DFT results

compound  symmetry  system  functional  mean atomic volume [A^3/atom]  observed
In₇N₃Sb₄  R3, rhombohedral  at p = 4 GPa  LDA  23  -
HfAg₂  P4/nmm, tetragonal  at p = 7.5 GPa  r2SCAN  18  -
face-centered cubic Ir  -  -0.75% uniaxial deformation along [111]  PET-OMAD-S (machine-learned potential)  14  unstrained Ir (Fm-3m): volume 14.15 Å³/atom (diffraction)
half-Heusler NbRhSn  -  -  PBEsol  19  volume 19.21 Å³/atom (diffraction)